First-principles data

Q: What does DFT (PBEsol) give for rutile-type RuO2?
A: The electronic density of states near the Fermi level (within about 0.2 eV) is 0.573 states/eV per atom and the energy relative to the Pa-3 phase is -44.48 meV per atom.

Task: estimate the MACE-MPA-0 (machine-learned potential) result for ScCoPd (Imma).
Answer: lowest q = 0 optical phonon frequency ν_opt (minus sign if imaginary) -31.48 cm⁻¹

Task: estimate the DFT-LDA result for alpha-Ta2C (P-3m1) (-1.5% biaxial strain in the (0001) plane).
Answer: volume 13.1 Å³/atom
Measurements on unstrained Ta2C (P-3m1) find a volume of 13.77 Å³/atom (293 K, diffraction).

Task: estimate the DFT (PBE) result for CSi7 (R3) (+0.8% biaxial strain in the (0001) plane).
Answer: electronic density of states near the Fermi level (within about 0.2 eV) 0.121 states/eV per atom, E_strain 1.235 meV per atom and half-trace of the in-plane stress tensor (compression negative) 1.552 GPa

Q: What does MACE-MPA-0 (machine-learned potential) give for SmYAu2Bi4 (P4mm)?
A: The ΔEf is -0.55 eV per atom.

Task: estimate the TASK result for Ge2InSbTe5 (Cm).
Answer: theoretical band gap Eg 0.47 eV

Task: estimate the PBE+U result for Mn2PCl (R-3m) (at 3 GPa).
Answer: magnetic moment 0.00 Bohr magnetons per atom

Task: estimate the DFT (PBEsol) result for fcc Pt.
Answer: volume 15.0 Å³/atom
When it is measured, the volume is 15.08 Å³/atom (diffraction).

Task: estimate the r2SCAN meta-GGA result for PbNb2O6 (R3) (+1% biaxial strain in the (0001) plane, other dimensions held).
Answer: hole conductivity effective mass (directional harmonic mean) 2.365 mₑ, E_strain 1.370 meV per atom and half-trace of the in-plane stress tensor (compression negative) 1.975 GPa

Task: estimate the DFT (PBE) result for NiCu2Zn (P4/mmm).
Answer: ΔEf -0.12 eV per atom

Task: estimate the revPBE result for Sr2OCl2 (Cmmm) (at 1.5 GPa).
Answer: volume 24.1 Å³/atom

Task: estimate the DFT (PBEsol) result for Na2In2GeS6 (Cc) (+1.6% uniaxial strain along [001], other dimensions held).
Answer: theoretical Eg (direct) 2.243 eV
Measurements on unstrained Na2In2GeS6 (Cc) find a band gap of 3.17 eV (powder, 298 K, UV-vis diffuse reflectance).

Q: What does r2SCAN meta-GGA give for Sb4P3I3 (Pm) (at 4 GPa)?
A: The theoretical band gap Eg is 0.00 eV.

Q: What does HSE06 hybrid DFT give for Ge3Si5 (R3m)?
A: The theoretical band gap Eg is 1.04 eV.

Q: What does vdW-DF-cx give for WSnS3Se (P3m1) (+2% biaxial strain in the (0001) plane, other dimensions held)?
A: The electronic density of states near the Fermi level (within about 0.2 eV) is 0.260 states/eV per atom.

Q: What does PBE0@PBE give for Sn3S4Se2 (P-3m1) (P-3m1 order with 17% unlike pairs)?
A: The theoretical Eg (direct) is 2.324 eV.

Task: estimate the DFT (PBE) result for AgGaOS (P3m1) (at 2.5 GPa) (remark: doubtful).
Answer: Fermi velocity averaged over the Fermi surface 2.756 10⁵ m/s

Task: estimate the DFT (PBEsol) result for LiBiZr2O6 (R3).
Answer: density 6.284 g/cm^3, mean nearest-neighbour distance 2.088 Å, lattice parameter a 5.619 Å, cell parameter along the c axis 14.33 Å and avg. 1NN shell distance (Zr site) 2.080 Å

Q: What does HSE06@PBE give for CuPt-ordered InGaP2 (R3m) (-2% biaxial strain in the (0001) plane)?
A: The theoretical band gap Eg is 1.37 eV.
In experiments on unstrained InGaP2 (CuPt-ordered, R3m), the band gap is 1.8 eV (298 K, approximate, spontaneously ordered sample).

Task: estimate the LAK result for Pt3Cd3Ga2 (Pmm2) (remark: doubtful: it includes the strain energy of another functional's geometry).
Answer: ΔEf -0.16 eV per atom

Task: estimate the DFT (PBEsol) result for YbMg2Sb2 (P-3m1) (-0.75% biaxial strain in the (0001) plane).
Answer: strain component in the direction normal to (0001) 0.551 %

Task: estimate the DFT (PBE) result for V2O5 (Pmm2).
Answer: electronic density of states near the Fermi level (within about 0.4 eV) 0.161 states/eV per atom

Q: What does DFT (PBEsol) give for InGa3Sb4 (Amm2) (remark: without LO-TO splitting)?
A: The highest Γ-point phonon frequency is 212 cm⁻¹.

Task: estimate the PBE+U result for Eu3MoC7 (Cmcm).
Answer: magnetic moment 1.91 Bohr magnetons per atom